Calculated properties

Al2 Cu4 Ga1 In1 S8 in Amm2, no. 38 by DFT (PBEsol) => heat of formation -0.69 eV per atom
C5H5FBrN in P21/m, no. 11 by r2SCAN+D3(BJ) => heat of formation -0.32 eV per atom
Al3ScO6 in R-3 by r2SCAN meta-GGA => heat of formation -3.26 eV per atom
SrY2S3 in P-3m1, P-3m1 order with 17% unlike pairs by WC (remark: doubtful: it includes the strain energy of another functional's geometry) => heat of formation -2.28 eV per atom
As1 Ba1 K1 in F-43m, no. 216 by HSE06 hybrid DFT => heat of formation -0.89 eV per atom
Hf8 V1 in I4/mmm, no. 139 by MACE-MPA-0 (machine-learned potential) => heat of formation 0.17 eV per atom
C1 Si7 Sn4 in Pm, no. 6 by SCAN (remark: doubtful: it includes the strain energy of another functional's geometry) => heat of formation 0.37 eV per atom
Ag5 Ga1 Mn2 in P2/m, no. 10 by MS0 (remark: doubtful: it includes the strain energy of another functional's geometry) => heat of formation -0.01 eV per atom
La2NiCuGe4 in Amm2 by DFT-LDA (remark: doubtful: it includes the strain energy of another functional's geometry) => heat of formation -0.76 eV per atom
As4 B5 Sb1 in R3m, no. 160 by r2SCAN-L => heat of formation 0.05 eV per atom
Sr3Al2O6 in R-3c by DFT-LDA (remark: doubtful: it includes the strain energy of another functional's geometry) => heat of formation -3.13 eV per atom; vs experiment: Sr3Al2O6 (Pa-3): formation enthalpy = -844.79 kcal/mol (298 K)
Sc2TaMn3 in P4/mmm by MACE-MPA-0 (machine-learned potential) => heat of formation -0.05 eV per atom
Ag1 Au2 Cu1 In2 in P3m1, no. 156 by vdW-DF2 (remark: doubtful: it includes the strain energy of another functional's geometry) => heat of formation 0.28 eV per atom
Co2 Ge1 Nb1 in Fm-3m, no. 225 by DFT-LDA => heat of formation -0.28 eV per atom
Mg1 Se4 Zn3 in C2/m, no. 12 by r2SCAN meta-GGA => heat of formation -0.75 eV per atom
Sb1 Se1 Si1 in P4/nmm, no. 129 by HSE06 hybrid DFT (remark: doubtful: it includes the strain energy of another functional's geometry) => heat of formation 0.29 eV per atom
Ti4IrRh3As4 in P-43m by PET-OMAD-S+D3(BJ) (machine-learned potential) => heat of formation -0.85 eV per atom
As4 P1 Y5 in Immm, no. 71 by r2SCAN meta-GGA => heat of formation -1.85 eV per atom
Ca2 Ir1 O6 Pt1 in P-3m1, no. 164 by DFT (PBEsol) => heat of formation -1.46 eV per atom
Au7 Mn2 in P-31m, no. 162 by HSE06 hybrid DFT (remark: not the ground state; doubtful: it includes the strain energy of another functional's geometry) => heat of formation -0.14 eV per atom
Ga1 O4 Ru1 in P21/c, no. 14 by DFT (PBEsol) (remark: doubtful) => heat of formation -1.38 eV per atom
lithium iodide (LiI) in P63/mmc, no. 194 by r2SCAN+D3(BJ) => heat of formation -1.58 eV per atom; vs experiment: LiI (NaCl type, Fm-3m): formation enthalpy = -271.1 kJ/mol (298 K)
Hf3TaSe8 in P-3m1 by rev-vdW-DF2 => heat of formation -1.19 eV per atom
Ga2 La2 N2 Pd1 Pt1 in P21/m, no. 11 by DFT (PBEsol) => heat of formation -1.04 eV per atom
Hf2MnPt9 in I4/mmm by r2SCAN meta-GGA (remark: not the ground state) => heat of formation -0.95 eV per atom
ZrSiO4 in R-3m by r2SCAN+rVV10 (remark: doubtful: it includes the strain energy of another functional's geometry) => heat of formation -2.73 eV per atom; vs experiment: ZrSiO4 (zircon, I41/amd): formation enthalpy = -2023.8 kJ/mol, or -3.4959 eV/atom (298 K)
C6H3F3 in C2/c, no. 15 by SCAN (remark: doubtful: it includes the strain energy of another functional's geometry) => heat of formation -0.55 eV per atom
Co6 Mn5 Si1 in Immm, no. 71 by DFT (PBEsol) => heat of formation -0.12 eV per atom
Ca1 Cu2 Se3 Si1 Te1 in Ama2, no. 40 by rMS-RPBEl (remark: doubtful: it includes the strain energy of another functional's geometry) => heat of formation -0.54 eV per atom
Co3 Ge1 Zn2 in P-3m1, no. 164 by RPA@r2SCAN => heat of formation -0.07 eV per atom
As1 Ga1 O2 S1 in P4mm, no. 99 by r2SCAN meta-GGA => heat of formation -1.05 eV per atom
Cu3 S4 Sb1 in P-43m, no. 215 by r2SCAN meta-GGA => heat of formation -0.32 eV per atom; vs experiment: Cu3 S4 Sb1 (I-42m): formation enthalpy = -248 kJ/mol (powder, 298 K, EMF)